Sn5S7Se3 [P3m1], P3m1 chemical order, 10% hetero-pairs; PBEsol0; theoretical E_g (direct) 2.306 eV
rock-salt PbS, at p = 3 GPa; r2SCAN; CBM effective mass 0.16 m0 [observed: PbS (Fm-3m) at ambient pressure: electron mass = 0.1 m_e]
Cr4Co8Ga3Al [R-3m]; PBE; E_f -0.14 eV/atom
CeHf3Si4 [Pm], +1% uniaxial strain along [100], other dimensions held; r2SCAN (remark: doubtful); mean density of states in a window of roughly ±0.2 eV centred on E_F 0.582 states/eV per atom
GeSc2Te4, 2D form; PW91; electron affinity χ 4.53 eV
cubic diamond (C); LDA; Voigt–Reuss–Hill shear modulus 550.6 GPa; VRH Young's modulus 1183 GPa; elastic stiffness c11 1109 GPa; elastic stiffness c12 140.7 GPa; elastic stiffness c44 600.1 GPa [observed: shear modulus = 535.7 GPa (295 K, Voigt-Reuss-Hill average of measured elastic constants), Young's modulus = 1100 GPa (diamond, approximate value), C11 = 1076 GPa (diamond, single crystal, 293 K, ultrasonic), C12 = 125 GPa (cubic, single crystal), C44 = 577.4 GPa (diamond, single crystal, Brillouin scattering)]
Ga3AlP2As2 [P3m1]; optB88-vdW (remark: doubtful: it includes the strain energy of another functional's geometry); E_f -0.44 eV/atom
Si3GeSn2 [Cm], -0.75% uniaxial strain along [001]; PBEsol; cell length a 21.34 angstrom; cell length b 4.137 angstrom; unit-cell parameter c 7.113 angstrom; D_calc 4.420 g/cc; mean distance to the closest neighbouring atom 2.453 angstrom; minimum first-shell coordination distance d_min of Sn 2.529 angstrom
Ti3Te4 [C2/m], -0.5% biaxial strain parallel to (001); PBE; cell length a 14.33 angstrom; cell length b 3.791 angstrom; unit-cell parameter c 7.090 angstrom; D_calc 6.451 g/cc; mean distance to the closest neighbouring atom 2.755 angstrom; minimum first-shell coordination distance d_min of Ti 2.715 angstrom
rock-salt ZrN [Fm-3m], +4.5% biaxial strain parallel to (110); r2SCAN; lowest zone-center optical phonon frequency (negative if imaginary) 369.5 cm^-1
wurtzite MgTe [P63mc], +2.4% biaxial strain parallel to (0001); LDA; average in-plane stress (tensile positive) 1.509 GPa
Er2Co3Ga9 [Cmcm]; PBE; cell length a 12.71 angstrom; cell length b 7.371 angstrom; unit-cell parameter c 9.392 angstrom
CaSrTi2O6 [P4/mmm]; PBE; theoretical band gap E_g 1.83 eV
InGa3N3As [P3m1]; AM05; volume per atom 15.2 Å³/atom
HfTi2C3 [I4/mmm]; PBE; ρ_0λ within the basal plane 32.19 10⁻¹⁶ Ω m²; ρλ figure of merit for c-axis transport 27.34 10⁻¹⁶ Ω m²; Hill-averaged Poisson ratio 0.207; longitudinal sound speed in the polycrystalline material 7.813 km s⁻¹; speed of sound (shear waves, polycrystal) 4.748 km s⁻¹; Debye temperature Θ_D from the average sound velocity 700.8 K
MoCo2 [Fd-3m]; MACE-MPA-0 (machine-learned potential); longitudinal sound speed in the polycrystalline material 5.688 km s⁻¹; speed of sound (shear waves, polycrystal) 3.052 km s⁻¹; Debye temperature Θ_D from the average sound velocity 442.8 K
GaAl2P2Sb [P3m1]; LDA (remark: without LO-TO splitting); highest-frequency Γ mode without LO–TO splitting 439 cm^-1
AlAs [F-43m], lattice fixed to that of AlP; HSE06@PBE; theoretical E_g (direct) 3.934 eV [observed: unstrained AlAs (F-43m): smallest direct gap = 3.01 eV (300 K)]
Ta5W2C7 [R-3m], +1.5% biaxial strain parallel to (0001); r2SCAN; cell length a 3.184 angstrom; unit-cell parameter c 53.10 angstrom; D_calc 14.50 g/cc; mean distance to the closest neighbouring atom 2.219 angstrom; minimum first-shell coordination distance d_min of W 2.176 angstrom; largest W–ligand distance in the first coordination shell 2.240 angstrom
PbHgZn2Te4 [Cm]; PET-OMat-S (machine-learned potential); volume per atom 34.2 Å³/atom
HgMg2S2Se [P3m1]; LDA; reciprocal of the direction-averaged inverse hole effective mass 0.262 m0; Voigt–Reuss–Hill shear modulus 16.59 GPa; VRH Young's modulus 45.29 GPa; elastic stiffness c11 87.31 GPa; elastic stiffness c12 46.88 GPa
CuSnO2 [P4mm]; optB88-vdW; volume per atom 15.4 Å³/atom
Tl2N2O3S3 [Pm]; PBEsol; reciprocal of the direction-averaged inverse hole effective mass 1.016 m0
YSc2In2N5 [I4/mmm]; PBE; volume per atom 12.8 Å³/atom